DFT results

DFT (LDA) predicts that As<sub>2</sub>Ga<sub>3</sub>InSb<sub>2</sub> [Amm2] has a mean atomic volume of 26.3 Å^3/atom.
PET-OMat-S (machine-learned potential) gives FeNi [R-3m] a mean atomic volume of 11.2 Å^3/atom. In experiments on FeNi (P4/mmm), the volume is 11.49 Å³/atom (diffraction).
DFT-PBE gives Ga<sub>7</sub>Mn<sub>5</sub>Pr [Cm] a mean atomic volume of 15.6 Å^3/atom.
CHGNet 0.3.0 (machine-learned potential) predicts that K2NiF4-type O<sub>4</sub>Sr<sub>2</sub>Zr has a mean atomic volume of 16.0 Å^3/atom.
DFT-PBEsol predicts that AuKS [Cmcm] (uniaxially strained by -1.6% along [001]) has a mean atomic volume of 26.7 Å^3/atom. Experiment gives unstrained AuKS (Cmcm) a volume of 26.89 Å³/atom (diffraction).
PET-OMat-S (machine-learned potential) predicts that HfN<sub>2</sub>Zr [P-6m2] ((10-10) biaxial strain, ε = +0.75%) has a mean atomic volume of 12.1 Å^3/atom.
PBE+U gives SrGdAl3O7 [Cmm2] a mean atomic volume of 13.5 Å^3/atom.
DFT (r2SCAN) gives fcc Ru a mean atomic volume of 13.6 Å^3/atom. Experiment gives Ru (P63/mmc) a volume of 13.57 Å³/atom (diffraction).